DFT results

PBE0@PBE run on lithium magnesium nitride (LiMgN) (space group F-43m, cubic) finished: calculated smallest direct gap = 4.232 eV [measured: LiMgN (alloy, Fm-3m): band gap 3.3 eV]